How well do first-principles methods describe CaPtO3 (Cmcm)?

Volume: calculated: PBE0 11.34 Å³/atom; revTPSS 11.47 Å³/atom; BEEF-vdW 11.97 Å³/atom; r²SCAN 11.42 Å³/atom; vdW-DF3-opt2 11.45 Å³/atom; r²SCAN+D3 11.29 Å³/atom; PET-MAD-S 1.6 (machine-learned potential) 11.46 Å³/atom; RPBE 12.16 Å³/atom; r²SCAN+D3(BJ)-ATM 11.34 Å³/atom; BLYP 12.23 Å³/atom; PBEsol 11.28 Å³/atom; HSE06 11.35 Å³/atom; PBE 11.77 Å³/atom; LAK 11.74 Å³/atom | lab: 11.40 Å³/atom (diffraction)
Grüneisen parameter at 300 K: calculated: PBEsol, quasi-harmonic to first order 1.34; r²SCAN, quasi-harmonic to first order 1.32; PET-OMAD-S (machine-learned potential) 1.332; PBEsol 1.336; r²SCAN 1.311 | lab: 1.16 (291 K, expansion and compression by neutron powder diffraction)